Calculated properties

Compound, Space group, Case, Method, Remark, Result, experiment
tetragonal lead(II) oxide, -, -1% biaxial strain in the (001) plane, PBE+D3(BJ), -, volume 20.1 Å³/atom, "unstrained PbO (P4/nmm): volume 19.65 Å³/atom (30 K, diffraction)"
rhombohedral GaAlO₃, R3̄, -1.6% biaxial strain in the (0001) plane, PET-MAD-S 1.6+D3(BJ) (machine-learned potential), without LO-TO splitting, highest zone-center phonon frequency 748 cm-1, -
tetragonal TiSi₃O₈, I4̄2d, I212121 order, DFT-r2SCAN, -, formation energy -3.05 eV/atom, -
CsCl-type LaHg, Pm3̄m, -, DFT-r2SCAN, without LO-TO splitting, highest zone-center phonon frequency 75 cm-1, -
rhombohedral Ru₂N, R3̄m, -, PET-OMAD-S (machine-learned potential), -, formation energy 0.45 eV/atom, -
monoclinic TiMnS₄, P2₁/c, -, WC, -, density of states within about 0.4 eV of the Fermi level 0.733 states/eV per atom; spin polarisation near the Fermi level -20.39 %; largest spin moment on one atom 1.737 μB, -
tetragonal ordered Zn₂Ge₀.₅Si₀.₅O₄, I4̄, -, DFT-PBE, -, bulk modulus 123 GPa, -
orthorhombic ordered Ge₀.₂₅Si₀.₇₅, Pmm2, at 4 GPa, DFT-PBEsol, -, longest distance from Si to its first shell of neighbours 2.366 Å; change in volume -4.071 %, -